{"formula": "Ta3NbV2C6", "sg": "P3m1, No. 156", "xc": "LDA", "E_form [eV per atom]": -0.56}
{"formula": "quartz (silica)", "sg": "P3_121, No. 152", "xc": "PBEsol", "remark": "without LO-TO splitting", "ω_max(Γ) [1/cm]": 1140, "measured": "highest zone-centre phonon 1157 cm⁻¹ (1.5 K, infrared reflectivity fit)"}
{"formula": "In3Ge2Bi2", "sg": "C2/m", "xc": "PBEsol", "θ_D from the mean sound velocity [K]": 112.5}
{"formula": "VMoSi2Ge2", "sg": "Cm", "xc": "PET-OMat-S (machine-learned potential)", "bulk modulus B [GPa]": 161}
{"formula": "Ga5N3As2", "sg": "R3m, No. 160", "xc": "PET-OMat-S (machine-learned potential)", "remark": "without LO-TO splitting", "ω_max(Γ) [1/cm]": 605}
{"formula": "Ti6InSn", "sg": "P-6m2", "xc": "HSE06", "E_form [eV per atom]": -0.24}
{"formula": "Ag3HfF7", "sg": "Cm, No. 8", "xc": "PBEsol", "bulk modulus B [GPa]": 40}
{"formula": "MgCdZn3Se5", "sg": "R3m, No. 160", "case": "in the MgCdZn3S5 lattice", "xc": "r2SCAN", "average nearest-neighbor distance ⟨d_NN⟩ [Å]": 2.373, "Se-site bond length averaged over the 4 nearest neighbours [Å]": 2.403}
{"formula": "ZrPtS2Se2", "sg": "C2/m, No. 12", "xc": "r2SCAN", "orientationally averaged effective hole mass (harmonic average) [m0]": 0.303}
{"formula": "3R-tantalum diselenide", "case": "pressure: 6 GPa", "xc": "BEEF-vdW", "remark": "without LO-TO splitting", "ω_max(Γ) [1/cm]": 255}
{"formula": "PbZnS2", "sg": "Pmn2_1, No. 31", "case": "pressure: 2 GPa", "xc": "r2SCAN+rVV10", "cell volume per atom [A^3/atom]": 23.5}
{"formula": "MnMo3Co4", "sg": "I4/mmm, No. 139", "xc": "MACE-MPA-0 (machine-learned potential)", "cell volume per atom [A^3/atom]": 12.4}
{"formula": "bct silicon", "sg": "I4/mmm, No. 139", "case": "uniaxial strain ∥ [001]: +1.5%", "xc": "SCAN0", "remark": "doubtful", "calculated E_g^dir [eV]": 1.482, "measured": "unstrained Si (Fd-3m): smallest direct gap 3.4 eV (300 K)"}
{"formula": "Rb2TaSI5", "sg": "I4mm, No. 107", "xc": "RS-DDH", "calculated electronic band gap [eV]": 2.55}
{"formula": "vanadium monosulfide", "sg": "P-6m2, No. 187", "xc": "PBEsol", "remark": "without LO-TO splitting", "ω_max(Γ) [1/cm]": 423}
{"formula": "HgZn3Se3Te", "sg": "P3m1", "xc": "Stillinger-Weber (force field)", "bulk modulus B [GPa]": 67}
{"formula": "NaSrInF6", "sg": "P312, No. 149", "case": "pressure: 5 GPa", "xc": "r2SCAN", "remark": "without LO-TO splitting", "ω_max(Γ) [1/cm]": 529}
{"formula": "ordered Ga0.2Al0.8N", "sg": "I4/m, No. 87", "case": "uniaxial strain ∥ [001]: +0.5%", "xc": "AM05", "calculated E_g^dir [eV]": 3.730}
{"formula": "MgZn4SSe4", "sg": "I-4m2, No. 119", "xc": "HSE06", "calculated electronic band gap [eV]": 2.69}
{"formula": "YIrAl", "sg": "P-62m, No. 189", "xc": "TM", "cell volume per atom [A^3/atom]": 18.8}
{"formula": "TaNb2W3", "sg": "P4/mmm", "xc": "HISS+SOC", "calculated electronic band gap [eV]": 0.00}
{"formula": "FeCu4S4", "sg": "I-42m, No. 121", "case": "pressure: 4.5 GPa", "xc": "WC", "N(E) within ~0.2 eV of E_F [states/eV per atom]": 0.316, "spin polarisation near the Fermi level [%]": 90.29, "highest spin magnetic moment among all atomic sites [μ_B]": 2.893}
{"formula": "KPbTlBr6", "sg": "P312, No. 149", "xc": "r2SCAN+rVV10", "E_form [eV per atom]": -1.23}
{"formula": "RbAu3Si", "sg": "R3m, No. 160", "case": "biaxially strained by +1% in the (11-20) plane", "xc": "optB88-vdW", "cell volume per atom [A^3/atom]": 24.0}